First-principles data

## Cs$_{2}$TlVF$_{6}$ (R$\bar{3}$m, #166)
PBE+U results
max. atomic spin moment m$_{s}$: 1.890 μ_B

## PbAl2ZrO6 (R32)
GGA-PBE results
remark: doubtful
electron effective mass m*: 1.93 m_e

## monoclinic ZrO2 (P21/c), +2% uniaxial strain along [001]
GGA-PBE results
electron effective mass m*: 1.75 m_e

## manganese selenate (Cmcm, #63)
r²SCAN results
remark: not the ground state
theoretical electronic band gap: 0.82 eV

## Ga5P4As (Imm2)
GGA-PBE results
hole effective mass m$_{h}$* harmonically averaged over directions: 0.176 m_e

## YSc2InN4 (P4mm), at 2.5 GPa
GGA-PBE results
hole effective mass m$_{h}$* harmonically averaged over directions: 0.392 m_e

## Si4GeC3 (Cm)
GGA-PBE results
unit-cell edge length a: 12.39 Å
unit cell dimension b: 3.218 Å
unit-cell parameter c: 5.806 Å
density: 3.574 g/cm^3
⟨d$_{NN}$⟩: 1.968 Å
β angle of the conventional unit cell: 117.5 degrees

## HfNiSi (F$\bar{4}$3m, #216), +2.25% strain applied along the [001] axis
optB86b-vdW results
theoretical electronic band gap: 0.61 eV

## Cu2In2SnSb (P-4m2)
GGA-PBE results
electronic DOS in a window of about ±0.2 eV centered on the Fermi energy: 0.319 states/eV per atom

## Sn$_{3}$Ge$_{3}$N$_{8}$ (P$\bar{6}$, #174)
GGA-PBEsol results
theoretical electronic band gap: 0.75 eV

## Ga$_{2}$AlAs$_{3}$ (I$\bar{4}$m2, #119)
GFN1-xTB (tight binding) results
relative energy vs. the P$\bar{4}$m2 ordering with 44% heteroatomic pairs: -0.608 meV atom⁻¹

## Ag$_{2}$InN$_{2}$I (I$\bar{4}$m2, #119), +0.5% equibiaxial strain in (001)
GGA-PBE results
theoretical electronic band gap: 0.00 eV

## Ge$_{4}$SSe$_{2}$Te (Pm, #6), +4.5% strain applied along the [010] axis
rev-vdW-DF2 results
hole effective mass m$_{h}$* harmonically averaged over directions: 0.325 m_e
E$_{strain}$: 6.995 meV atom⁻¹
applied uniaxial stress (σ > 0 for tension): 2.054 GPa

## RuO2 (Pa-3), at 6 GPa
GGA-PBEsol results
V/N: 9.2 Å³/atom
experimental value: RuO2 (P42/mnm) at ambient pressure: volume = 10.46 Å³/atom (diffraction)

## HZO (P$\bar{4}$m2, #115), lattice fixed to that of HfGeO$_{4}$
WC results
theoretical direct gap E$_{g}$,dir: 4.463 eV

## Ag$_{6}$InSn (Pmm2, #25), +0.5% equibiaxial strain in (100)
LDA results
theoretical electronic band gap: 0.00 eV

## Pt$_{3}$Fe (Cmmm, #65), +3% equibiaxial strain in (001)
MEAM (force field) results
E$_{strain}$: 25.23 meV atom⁻¹
mean biaxial stress (tension positive): 9.230 GPa

## Ga$_{3}$Al$_{4}$As$_{7}$ (R3m, #160), R3m-type order, 29% pairs of dissimilar atoms
PET-OMAD-S+D3(BJ) (machine-learned potential) results
G$_{VRH}$: 36.84 GPa
Hill-averaged Young's modulus: 94.21 GPa
elastic tensor component C$_{11}$: 128.7 GPa
elastic tensor component C$_{12}$: 46.76 GPa
elastic tensor component C$_{13}$: 37.69 GPa
elastic tensor component C$_{33}$: 136.9 GPa

## Sn$_{2}$HfTiO$_{6}$ (Amm2, #38), -2.4% strain applied along the [001] axis
GGA-PBEsol results
V/N: 13.1 Å³/atom

## rock-salt NaCl (Fm-3m), +3% uniaxial strain along [111], other dimensions held
GW (G0W0 from PBE) results
theoretical direct gap E$_{g}$,dir: 7.953 eV
experimental value: unstrained NaCl (Fm-3m): band gap = 8.5 eV

## Pb3Zr2SnO9 (P4/mmm), at 4 GPa
r²SCAN results
remark: doubtful
hole effective mass m$_{h}$* harmonically averaged over directions: 1.669 m_e

## Mn$_{2}$NiSn (Ama2, #40)
LAK results
net magnetic moment μ: 1.85 Bohr magnetons per atom
experimental value: Mn2NiSn (alloy, Fm-3m): saturation moment per atom = 0.7 μB (3 K, SQUID M(H) extrapolated from 7 T to zero field)

## In$_{2}$TeSe, two-dimensional crystal, biaxial strain ε$_{∥}$ = +2%
LDA results
hole effective mass m$_{h}$* harmonically averaged over directions: 0.662 m_e
E$_{strain}$: 4.590 meV atom⁻¹
mean in-plane stress (σ$_{xx}$ + σ$_{yy}$)/2 (negative in compression): 0.625 N/m

## Sn$_{2}$GeSi (P3m1, #156)
GGA-PBE results
remark: doubtful
elastic tensor component C$_{44}$: 25.65 GPa
polycrystalline Poisson's ratio ν (Hill average): 0.234
Vickers hardness H$_{V}$ from an empirical formula: 4.849 GPa
polycrystalline P-wave velocity: 4.360 km s⁻¹
v$_{t}$ (polycrystal): 2.571 km s⁻¹
elastic Debye temperature θ$_{D}$: 276.4 K

## Sb$_{2}$WO$_{6}$ (Aea2, #41), -1% equibiaxial strain in (010)
r²SCAN results
remark: doubtful
electron effective mass m*: 1.14 m_e

## LaVTe$_{4}$ (P2/m, #10)
LDA results
electronic DOS in a window of about ±0.2 eV centered on the Fermi energy: 0.846 states/eV per atom
spin polarization ratio near the Fermi energy: 56.24 %
max. atomic spin moment m$_{s}$: 1.822 μ_B

## β-tin, +1% equibiaxial strain in (001)
GGA-PBEsol results
lowest Γ-point phonon frequency excluding acoustic modes (imaginary reported as negative): 39.36 cm-1

## neodymium monosulfide (Fm$\bar{3}$m, #225), +2.4% strain applied along the [001] axis
GGA-PBEsol results
net magnetic moment μ: 1.84 Bohr magnetons per atom

## calcium phosphide (P$\bar{3}$m1, #164), +2% strain applied along the [11$\bar{2}$0] axis
LDA results
hole effective mass m$_{h}$* harmonically averaged over directions: 0.358 m_e
E$_{strain}$: 1.444 meV atom⁻¹
applied uniaxial stress (σ > 0 for tension): 1.002 GPa

## AlCu (P-1), +1% uniaxial strain along [001]
r²SCAN results
unit-cell edge length a: 4.058 Å
unit cell dimension b: 6.311 Å
unit-cell parameter c: 6.396 Å
density: 5.470 g/cm^3
⟨d$_{NN}$⟩: 2.454 Å
distance from aluminum to the closest atom in its first coordination shell: 2.393 Å
experimental value: unstrained AlCu (η, C2/m): density = 5.31 g/cm³

## Co$_{4}$NiSi$_{10}$ (I4/mmm, #139)
GGA-PBEsol results
electronic DOS in a window of about ±0.4 eV centered on the Fermi energy: 0.277 states/eV per atom

## LiH$_{2}$OCl (Cmcm, #63), +1.5% (100) biaxial strain, out-of-plane dimension fixed
PET-OMat-S (machine-learned potential) results
remark: without LO-TO splitting
highest phonon wavenumber at q = 0 (without LO–TO splitting): 3407 cm-1